First-principles data

formula & symmetry & system & experiment & theory & remark & result \\
\hline
NiPt2CoGe4 & Pm, #6 & +1.6% uniaxial strain along [100] & - & r2SCAN & - & lattice constant a 5.507 Å; lattice constant b 3.550 Å; lattice constant c 6.040 Å; density 11.23 g/cm³; mean distance to the nearest neighbour 2.383 Å; shortest distance from Pt to its first shell of neighbours 2.486 Å \\
BiNaO2 & P63/mmc, #194 & - & - & PBE & - & formation energy -1.1 eV/atom \\
hexagonal close-packed Ru & - & +1.5% biaxial strain in the (0001) plane & - & WC & - & density of states within about 0.2 eV of the Fermi level 0.802 states/eV per atom; mean Fermi velocity 6.680 10⁵ m/s \\
Ta2SnCGe2 & I-4m2, #119 & - & - & PBE & doubtful: it includes the strain energy of another functional's geometry & formation energy 0.3 eV/atom \\
MnCd3Te4 & Pmm2, #25 & +4.5% biaxial strain in the (001) plane & - & B3LYP & - & largest spin moment on one atom 4.452 μB \\
HfTiN2 & P4/mmm & +3.6% shear strain between [100] and [001] & - & PBE & - & density of states within about 0.2 eV of the Fermi level 0.416 states/eV per atom; mean Fermi velocity 7.211 10⁵ m/s; energy relative to the unstrained cell 5.916 meV/atom; shear stress 4.838 GPa \\
Ba2YTaO6 & Fm-3m & - & a = 8.42 Å (laboratory powder X-ray diffraction) & PBE & - & density 6.900 g/cm³; mean distance to the nearest neighbour 2.234 Å; lattice constant a 8.511 Å; mean distance from the Ta site to its 6 nearest neighbours 2.010 Å \\
GeSiO4 & C2221 & +1% biaxial strain in the (010) plane & - & r2SCAN & - & calculated band gap 5.2 eV \\
Zn2SiO4 & I-42d, #122 & - & Zn2SiO4 (willemite, R-3): band gap 5.4 eV & HSE06@PBE & - & calculated band gap 4.7 eV \\
ordered Mg0.5Zn0.5SnO3 & R3, #146 & - & - & PBEsol & - & lowest optical phonon at the zone centre (negative if imaginary) 126.3 cm⁻¹; mean electronic relative permittivity 4.305; long-wavelength refractive index (mean over directions) 2.075; birefringence (extraordinary less ordinary index) -0.079 \\
K2Te3 & Pnma, #62 & +2.4% shear strain between [010] and [001] & - & BLYP & - & hole mass (harmonic mean over directions) 1.343 m_e \\
L10 AgAu & P4/mmm, #123 & -1.5% uniaxial strain along [100] & - & PBE+D3(BJ) & - & density of states within about 0.2 eV of the Fermi level 0.253 states/eV per atom; mean Fermi velocity 12.95 10⁵ m/s; energy relative to the unstrained cell 1.394 meV/atom; uniaxial stress, positive in tension -2.304 GPa \\